Simulation summary

As3 Mn4 Na4 P1 in Pmm2, FM state / HSEsol / largest spin moment on one atom: 3.690 μB
Fe2 Mg3 Mn1 in Fd-3m / PBE / largest spin moment on one atom: 2.670 μB
FeZnTe2 in P-4m2, +3.6% uniaxial strain along [110], other dimensions held / rev-vdW-DF2 / largest spin moment on one atom: 2.759 μB / energy relative to the unstrained cell: 3.154 meV/atom / uniaxial stress, positive in tension: 1.130 GPa
NaMn4SbO7 in Cmc21 / PBE+U / largest spin moment on one atom: 4.550 μB
Co1 Cu1 in Pm-3m / PBEsol / largest spin moment on one atom: 1.407 μB
Li1 Na2 O3 V1 in Pnnm / r²SCAN / largest spin moment on one atom: 1.660 μB
Al1 Bi2 Fe1 O6 in R3, (0001) in-plane biaxial strain of +2% / HSE06 (remark: not the ground state) / largest spin moment on one atom: 4.194 μB
Cs2 Fe4 Ge1 O9 in C2 / r²SCAN / largest spin moment on one atom: 3.900 μB
AgCrO2 in C2/m, -3% biaxial strain in the (100) plane, other dimensions held / PBEsol / largest spin moment on one atom: 2.617 μB / energy relative to the unstrained cell: 31.74 meV/atom / mean in-plane stress, positive in tension: -15.40 GPa
Cs1 I3 V1 in P6$_3$/mmc, FM state / rSCAN / largest spin moment on one atom: 2.658 μB [lab value: Cs1 I3 V1 (P63/mmc): ordered moment = 1.64 μB (for V, neutron diffraction)]
Co6Pd in P-3m1, +1.5% biaxial strain in the (0001) plane / PBEsol / largest spin moment on one atom: 1.736 μB / energy relative to the unstrained cell: 6.989 meV/atom / mean in-plane stress, positive in tension: 6.462 GPa
Ag1 F6 Fe1 Rh1 in P4$_2$nm / r²SCAN / largest spin moment on one atom: 3.730 μB
ramsdellite manganese dioxide in Pnma, (001) in-plane biaxial strain of -1.5% / PBE+U / largest spin moment on one atom: 2.848 μB [lab value: unstrained MnO2 (P42/mnm): ordered moment = 2.34 μB (for Mn)]
Cr1 Cu1 O4 Pb1 in C2/m / PBE+U / largest spin moment on one atom: 2.930 μB
Cr4 Mg1 Ni1 O8 in F-43m, (111) in-plane biaxial strain of +3.6% / PBE / largest spin moment on one atom: 2.823 μB
Na5NiF8 in C2/m / r²SCAN / largest spin moment on one atom: 2.160 μB
stranskiite (CuZn$_2$As$_2$O$_8$), (010) in-plane biaxial strain of +1.5% / PBEsol / largest spin moment on one atom: 0.595 μB / energy relative to the unstrained cell: 1.979 meV/atom / mean in-plane stress, positive in tension: 1.898 GPa
Cl6 Cr1 V1, two-dimensional crystal, biaxial in-plane strain ε = +3% / PBE / largest spin moment on one atom: 2.679 μB
manganese selenide in P6$_3$/mmc / r²SCAN / largest spin moment on one atom: 4.199 μB
Cl1 I1 Ni1, two-dimensional crystal / vdW-DF2 / largest spin moment on one atom: 1.385 μB
La2NiSiO6 in P4/mmm / PBEsol (remark: doubtful) / largest spin moment on one atom: 0.454 μB
cubic double perovskite strontium nickel molybdate / LDA / largest spin moment on one atom: 1.551 μB [lab value: Sr2NiMoO6 (I4/m): ordered moment = 1.88 μB (for Ni, at 20 K, by neutron diffraction, on a powder)]
ScLaBiFeO6 in R3, +2.4% biaxial strain in the (0001) plane, other dimensions held / PBEsol / largest spin moment on one atom: 3.926 μB / energy relative to the unstrained cell: 15.49 meV/atom / mean in-plane stress, positive in tension: 8.030 GPa
Eu6 Pd1 Ru12 Zn4 in Im-3m / PBE+U / largest spin moment on one atom: 6.660 μB
Al9 Co2 Gd1 in P6/mmm / PBE+U / largest spin moment on one atom: 7.000 μB
Co8 Fe4 Ga3 Si1 in R-3m / PBE / largest spin moment on one atom: 2.830 μB
C2 Ni2 Sr1 in Fddd / PBE / largest spin moment on one atom: 0.000 μB
rhodochrosite (manganese carbonate) in R-3c, -3% biaxial (0001) strain at constant perpendicular cell length / PBE / largest spin moment on one atom: 4.447 μB / energy relative to the unstrained cell: 18.92 meV/atom / mean in-plane stress, positive in tension: -9.585 GPa [lab value: unstrained MnCO3 (calcite, R-3c): ordered moment = 5 μB (for Mn)]
B3 C3 Cr1 Mn22 in R3m / PBE / largest spin moment on one atom: 2.300 μB
Ni3TeO6 in R3, -3% biaxial strain in the (0001) plane, other dimensions held / PBEsol / largest spin moment on one atom: 1.429 μB / energy relative to the unstrained cell: 28.47 meV/atom / mean in-plane stress, positive in tension: -15.41 GPa [lab value: unstrained Ni3TeO6 (R3): ordered moment = 1.93 μB (for Ni, 1.5 K, neutron powder diffraction)]
V3WO8 in P1 / HSE03 / largest spin moment on one atom: 1.451 μB
Li2 Ni2 O6 Te1 in C2/m / PBE+U / largest spin moment on one atom: 1.770 μB